## ZrReSe4 (P-6m2), +2.4% uniaxial strain along [11-20], other dimensions held
rev-vdW-DF2 results
density of states within about 0.2 eV of the Fermi level: 0.586 states/eV per atom

## In4Ga2As3Sb3 (C2), -1.2% uniaxial strain along [001]
r2SCAN results
longest distance from Ga to its first shell of neighbours: 2.662 Å
mean transverse strain: 0.411 %

## ordered Ta0.5Nb0.5P (P-6m2)
PET-OMat-S (machine-learned potential) results
energy of formation: -1.0 eV/atom

## Ba3B2As4 (P212121), -1% biaxial strain in the (010) plane
PBEsol results
mean electron mass: 0.66 m_e

## MnZn4 (Im-3m)
PBE results
remark: not the ground state
net moment: 0.0 μB/atom

## NbWCN (P3m1), +1.2% biaxial strain in the (0001) plane
PET-OMAD-S (machine-learned potential) results
energy relative to the unstrained cell: 5.236 meV/atom
mean in-plane stress, positive in tension: 6.484 GPa

## Ga2AlPAs2 (P3m1), +2.4% uniaxial strain along [0001]
PBE0@PBE results
calculated band gap: 2.1 eV

## K2TaNbO6 (P4mm), -0.75% uniaxial strain along [100]
PBE results
energy relative to the unstrained cell: 0.780 meV/atom
uniaxial stress, positive in tension: -2.394 GPa

## IrCoNiSi6 (I4mm), +3% biaxial strain in the (001) plane
PW91 results
density of states within about 0.2 eV of the Fermi level: 0.289 states/eV per atom

## SnSiO3, nanosheet
PBEsol results
ionization energy: 5.6 eV

## YSc2AlN4 (I4/mmm)
PET-OMAD-S (machine-learned potential) results
shear modulus (Hill average): 134.3 GPa
Young's modulus (Hill average): 327.9 GPa
elastic constant C11: 352.1 GPa
elastic constant C12: 87.11 GPa
elastic constant C13: 114.0 GPa
elastic constant C33: 439.3 GPa

## Sn3Ge2Si (Cm)
PET-MAD-S 1.6 (machine-learned potential) results
elastic Debye temperature: 250.3 K

## InAlPAs (Pm), +3% uniaxial strain along [010]
r2SCAN results
longest distance from P to its first shell of neighbours: 2.577 Å
mean transverse strain: -0.793 %

## ordered Hf0.25Ti0.75O2 (Cmmm), -3% biaxial strain in the (100) plane
r2SCAN results
volume: 10 Å³/atom

## PtNi3Si4 (Pm)
PBE results
energy of formation: -0.5 eV/atom

## Pb2SnTiO6 (P4/mmm)
MACE-MPA-0 (machine-learned potential) results
volume: 13 Å³/atom

## CrCdSTe (P3m1)
PBE results
net moment: 0.9 μB/atom

## TaNb2P3 (Imm2), +1.5% shear strain between [010] and [100]
PET-OMat-S (machine-learned potential) results
energy relative to the unstrained cell: 2.107 meV/atom
shear stress: 2.711 GPa

## ordered Ga0.875In0.125As (Pm)
MACE-MPA-0 (machine-learned potential) results
elastic Debye temperature: 271.7 K

## LaNiCoGe2 (I-4m2)
PBEsol results
density: 7.943 g/cm³
mean distance to the nearest neighbour: 2.523 Å
lattice constant a: 4.100 Å
lattice constant c: 9.996 Å
mean distance from the Ni site to its 4 nearest neighbours: 2.356 Å

## AuVOSe (Pmm2)
WC results
remark: doubtful: it includes the strain energy of another functional's geometry
energy of formation: -0.6 eV/atom

## NiMn (Amm2), at 5 GPa
MEAM (force field) results
volume: 11 Å³/atom
measured: NiMn (P4/mmm) at ambient pressure: volume 11.89 Å³/atom (diffraction)

## La2ScAlO6 (P4/mmm)
PBE results
hole mass (harmonic mean over directions): 0.770 m_e

## CuZnAs (F-43m), +1% biaxial strain in the (001) plane
PBE results
calculated band gap: 0.0 eV